Computed values

CrTi$_{3}$ZrN$_{5}$ (I4mm), -2.4% biaxial strain in (001), no Poisson relaxation | DFT-PBEsol | DOS near E$_{F}$ (about ±0.2 eV): 0.346 states/eV per atom | degree of spin polarisation around E$_{F}$: -12.90 % | maximum local spin moment: 1.862 μB | ΔE vs. the undeformed cell: 26.72 meV/atom | average in-plane normal stress (+ tensile, − compressive): -19.58 GPa
B2 NiAl (Pm-3m), +0.5% biaxial strain in the (001) plane | DFT-PBE (remark: without LO-TO splitting) | maximum zone-center phonon frequency (no LO-TO splitting): 289 cm^-1
LaAl$_{2}$BO$_{6}$ (R32) | DFT-PBE | computed bandgap energy: 2.89 eV
WMoN2Br2 (P-6m2), at 15 GPa | DFT (LDA) | DOS near E$_{F}$ (about ±0.2 eV): 0.561 states/eV per atom
Hf$_{3}$SnO$_{8}$ (P$\bar{4}$m2) | DFT-PBE | mean atomic volume: 11.5 Å³ per atom
3R-tungsten(IV) sulfide (R3m), at 4.5 GPa | PBE+D3(BJ) | mean atomic volume: 16.3 Å³ per atom [lab value: WS2 (R3m) at ambient pressure: volume 17.74 Å³/atom (diffraction)]
iron palladium (FePd) (R$\bar{3}$m) | MACE-MPA-0 (machine-learned potential) | mean atomic volume: 14.1 Å³ per atom
PdNi$_{2}$ (I4/mmm), ferromagnetic | DFT-PBEsol (remark: doubtful: it includes the strain energy of another functional's geometry) | E$_{f}$: 0.06 eV/atom
Nb$_{2}$MoReSeS$_{7}$, two-dimensional (2D) nanosheet | DFT-PBEsol (remark: doubtful) | work function Φ: 5.44 eV
NiZrO$_{3}$ (R3c) | DFT-PBEsol | E$_{f}$: -2.34 eV/atom
PtPdTe2Se2 (Pm), at 1.5 GPa | DFT-PBE | mean atomic volume: 22.4 Å³ per atom
ordered Cd$_{0.5}$Zn$_{0.5}$S (Pm), (001) plane strained biaxially by +0.75% | Stillinger-Weber (force field) | mean atomic volume: 22.5 Å³ per atom